{"formula": "Ni3Cu5", "sg": "Cm", "case": "+2.25% (001) biaxial strain", "xc": "PBEsol", "remark": "doubtful", "DOS near E_F (about ±0.2 eV) [states/eV per atom]": 0.789}
{"formula": "cobalt monosilicide (CoSi)", "sg": "F-43m", "xc": "PBE", "DOS near E_F (about ±0.2 eV) [states/eV per atom]": 0.489, "mean magnitude of the group velocity on the Fermi surface [10⁵ m/s]": 5.837}
{"formula": "WReO6", "sg": "P4/mmm", "case": "at p = 5 GPa", "xc": "PBE", "DOS near E_F (about ±0.2 eV) [states/eV per atom]": 0.164}
{"formula": "Ta2Nb3N5", "sg": "R-3m", "case": "at p = 10 GPa", "xc": "optB88-vdW", "DOS near E_F (about ±0.2 eV) [states/eV per atom]": 0.447}
{"formula": "full-Heusler LiRhGa2", "xc": "LDA", "DOS near E_F (about ±0.2 eV) [states/eV per atom]": 0.378, "mean magnitude of the group velocity on the Fermi surface [10⁵ m/s]": 8.388, "G_VRH [GPa]": 40.73, "Hill Young's modulus E_H [GPa]": 110.6, "C11 [GPa]": 143.9, "C12 [GPa]": 122.0}
{"formula": "VAu4", "sg": "I4/m", "observed": "ordered moment = 1 μB (for V, pulsed-field magnetization)", "xc": "PBEsol", "DOS near E_F (about ±0.2 eV) [states/eV per atom]": 0.926, "spin polarization P close to the Fermi level [%]": 71.89, "maximum site-projected spin moment [μB]": 1.676}
{"formula": "LuNi4Sn", "sg": "F-43m", "xc": "PBEsol", "DOS near E_F (about ±0.2 eV) [states/eV per atom]": 0.845}
{"formula": "TiCu", "sg": "P4/nmm", "case": "-3% (001) biaxial strain", "xc": "LDA", "DOS near E_F (about ±0.2 eV) [states/eV per atom]": 0.560, "mean magnitude of the group velocity on the Fermi surface [10⁵ m/s]": 4.315, "energy relative to the unstrained structure [meV/atom]": 13.61, "average in-plane stress (σ_xx + σ_yy)/2 (tensile > 0) [GPa]": -5.138}